Within PBEsol, W3GeSi5 (space group No. 42) is found to have a D(E) averaged from about 0.2 eV below to about 0.2 eV above EF of 0.107 states/eV per atom.
C-site B (site 3 of 4) in 8H-SiC (space group No. 186) (B doping level: 12.5%) was studied in rSCAN (remark: doubtful), where its total magnetic moment per cell equals 0.178 Bohr magnetons and its largest atomic spin magnetic moment equals 0.074 Bohr magnetons.
MgCd2Zn3O6 (space group Cm) was studied in r²SCAN+D3(BJ)-ATM, where its calculated band gap equals 1.0 eV.
Within TPSS, a neutral Y vacancy (site 2 of 2) in Y2TaNbO8 (space group C2) (24-atom cell, from the pure elements) (remark: doubtful: it includes the strain energy of another functional's geometry) is found to have a formation energy E_f of 15.4 eV.
Within PBEsol, Heusler TiCo2Sn (space group Fm-3m) is found to have a volume per atom of 14 Å³/atom. Experiment gives it a volume of 13.96 Å³/atom (diffraction).
PtNiSi2(100) surface (space group No. 31) (3.5 Å slab) was studied in r²SCAN+rVV10 (remark: doubtful: it includes the strain energy of another functional's geometry), where its E_surf equals 1.9 J m-2.
An ultrathin sheet of ordered In0.5Ga0.5S was studied in HSEsol (remark: doubtful: it includes the strain energy of another functional's geometry), where its enthalpy of mixing from the two-dimensional end members GaS and InS of the same structure type equals 14.17 meV per atom.
Within PBE+D3(BJ), a sheet of SnSSe (space group P63mc) (2 layers) (remark: doubtful) is found to have an EA of 5.7 eV.
Within SevenNet-l3i5+D3(BJ) (machine-learned potential), neutral H in an interstitial position in ordered Hf0.5Zr0.5SnS4 (space group No. 156) (36-atom supercell, referenced to the pure elements) is found to have a formation energy E_f of 0.3 eV.
Within PBEsol, Sr2Co2O5 (space group No. 123) is found to have a cell length a of 5.428 Å and a unit-cell edge length c of 3.647 Å.
Pt(001) surface (space group No. 225) (11.9 Å slab) was studied in PBE (remark: doubtful), where its D(E) averaged from about 0.2 eV below to about 0.2 eV above EF equals 1.962 states/eV per atom.
Within r²SCAN+rVV10, a sheet of Ga4SeS3 (space group Cm) (3 layers) (remark: doubtful) is found to have an EA of 3.9 eV.
Ga2AlSb3(11-20) surface (space group No. 156) (6.6 Å slab) was studied in HSE06@PBE, where its calculated direct band gap equals 1.018 eV.
O substituting for N (next to 4 Nb and 2 Ta) in TaNbN2 (space group Pmm2) (1 in 16) was studied in PW91 (remark: doubtful: it includes the strain energy of another functional's geometry), where its substitution energy equals -0.5 eV.
Al-site Cd (site 3 of 4) in InAl2N3 (space group No. 156) (substitution level 1/12) was studied in r²SCAN, where its calculated widest DOS gap near the Fermi level EF equals 1.385 eV and its calculated energy of the lowest unoccupied state relative to the highest occupied state equals 0.000 eV.
Within PBEsol, the (101) surface of Ni2TlS2 (space group I4/mmm) (3.6 Å film) is found to have an E_surf of 0.5 J m-2.
Within r²SCAN, TaW2 (space group Fmmm) (remark: doubtful: it includes the strain energy of another functional's geometry) is found to have a ΔHf of -0.1 eV atom⁻¹.
hcp Pd(10-10) surface (18.8 Å slab) was studied in PW91, where its calculated band gap equals 0.0 eV. In experiments on bulk Pd (phase not stated), the band gap is 0 eV (a metal, no gap).
Pb3SeTe2(10-10) surface (space group No. 164) (11.8 Å slab) was studied in PBE, where its EA equals 4.1 eV.
Within PBE+D3(BJ), ordered In0.5Ga0.5Se (space group No. 164) is found to have a softest optical mode frequency at q = 0 (negative if unstable) of 17.72 1/cm.
Within PBE, NaNiSe2(001) surface (space group No. 15) (4.9 Å slab) is found to have a work function Φ of 4.9 eV.
Within GFN1-xTB (tight binding), a neutral Se vacancy in 2H-WSe2 (space group P63/mmc) (24-atom cell) is found to have a calculated energy of the lowest unoccupied state relative to the highest occupied state of 0.199 eV.
Within r²SCAN, AuCuSn2(11-20) surface (space group No. 187) (4.2 Å slab) is found to have a work function Φ of 4.5 eV.
VIrO4(100) surface (space group No. 65) (9.4 Å slab) was studied in PET-OMAD-S (machine-learned potential), where its E_surf equals 1.2 J m-2.